Computed values

Within r²SCAN, HfMoSn4 (I4/mcm) is found to have a Fermi-level density of states g(EF) in the presence of SOC of 0.17 per eV per atom. NaTlUCl6 (P-31c) was studied in r2SCAN+U, where its nearest-neighbour U–Cl distance equals 2.64 Å, its nearest-neighbour Na–Cl distance equals 2.81 Å and its nearest-neighbour Tl–Cl distance equals 3.21 Å. Within r2SCAN+U, Sr2UAmO6 (P21/c) is found to have an avg. Bader charge (Sr) of 1.61 e, an avg. Bader charge (U) of 2.75 e, an avg. Bader charge (Am) of 2.06 e and an avg. Bader charge (O) of -1.34 e. Within r2SCAN + SOC, Lu2Mn2O7 (Fd-3m) is found to have a spin contribution to the magnetization of 0.59 T. As measured, it has a saturation moment per atom of 0.4727 μB (powder, 5 K, magnetization versus field). Ca4RhAg (C2/c) was studied in r²SCAN, where its Rh 4d orbital occupancy per atom equals 9.0, its centroid of the occupied Rh 4d PDOS (EF = 0) equals -1.95 eV, its Ag 4d orbital occupancy per atom equals 9.9 and its centroid of the occupied Ag 4d PDOS (EF = 0) equals -5.08 eV. Li4Tb3BiSe8 (R-3m) was studied in HSE06 (remark: 4f levels left out), where its calculated bandgap energy equals 2.57 eV. Within r²SCAN, TiVGeC (P-6m2) is found to have a G of 108 GPa, an E-modulus of 270 GPa, a lateral contraction ratio ν of 0.24, a crystallographic density Dx of 6.10 g/cm3, a bulk modulus B of 175 GPa and a universal anisotropy of 0.40. TlAc2US6 (R3) was studied in r2SCAN+rVV10, where its net magnetic moment μ equals 0.00 Bohr magnetons per atom.